Simulation summary

formula, space group, system, theory, remark, magnetic moment [μB/atom], measured
cubic MnCr₂O₄ (manganese chromite), "F4̄3m, cubic", (001)-plane biaxial strain: +2%, r²SCAN, -, 0.86, "unstrained MnCr2O4 (spinel, Fd-3m): saturation moment per atom = 0.166 μB (0 K)"
monoclinic NaV₄O₈, "C2/m, monoclinic", -, r²SCAN, -, 0.08, -
hexagonal Mn₂SeTe, "P6̄m2, hexagonal", (112̄0)-plane biaxial strain: +1%, GGA-PBE, -, 0.00, -
tetragonal Sr₂RuNbO₆, "I4/m, tetragonal", (001)-plane biaxial strain: -1.5%, r²SCAN, -, 0.10, -
hexagonal Mn₃Fe₃SnGe, "P6̄m2, hexagonal", at 5 gigapascals, DFT-LDA, -, 1.24, -
VPtS4, P2/m, -, PBE+rVV10L, -, 0.18, -
cubic MnCo, "Pm3̄m, cubic", -, DFT-LDA, -, 1.95, -
orthorhombic FeGe₂ (iron digermanide), "Fmmm, orthorhombic", -, LDA (VWN), -, 0.00, -
cubic double perovskite La₂MnCoO₆, -, -, revPBE, -, 0.59, "La2MnCoO6 (P21/c): saturation moment per atom = 0.568 μB (powder, 5 K, vibrating-sample magnetometry at 5 T)"
tetragonal Mn₃IrN, "P4̄m2, tetragonal", -, GGA-PBEsol, -, 0.00, -
rhombohedral ScCrO₃ (scandium chromite), "R3c, rhombohedral", -, PBE+U, -, 0.60, -
Ni3O4, Fd-3m, at 8 GPa, GGA-PBEsol, -, 0.01, -
MnCu3, Cmmm, "+1.5% uniaxial strain along [010], other dimensions held", GGA-PBEsol, not the ground state, 0.89, -
H12CuSnN2O6, P-1, -1.5% biaxial strain in the (100) plane, rev-vdW-DF2, -, 0.05, -
cubic TiV₂, "Fd3̄m, cubic", at the lattice parameters of HfV₂, TPSS, -, 0.46, -
tetragonal MnFePd₃Ni₃, "P4mm, tetragonal", (001)-plane biaxial strain: -1%, DFT-LDA, -, 1.14, -
MnZnTe2, R3m, -, r²SCAN, not the ground state, 1.25, -
MnPt, P4/mmm, -, LAK, doubtful: it relaxed to a cell whose proportions differ from the given one's by over 8%, 0.00, -
LiNiGe3O8, Pc, -, PBE+U, -, 0.00, -
cubic MnTe (manganese telluride), "Fm3̄m, cubic", at 3 gigapascals, DFT-LDA, -, 1.93, -
RbNiF3, P63/mmc, -, PBEsol+U, -, 0.40, "RbNiF3 (6H hexagonal perovskite, P63/mmc): saturation moment per atom = 0.152 μB (4.2 K)"
orthorhombic Sr₄FeNbO₈, "Cmmm, orthorhombic", -, PBE+U, -, 0.00, -
tetragonal CsRbCo₂F₈, "P4/nmm, tetragonal", -, r²SCAN, -, 0.00, -
LiV2O5, Pnma, -, r²SCAN, -, 0.12, -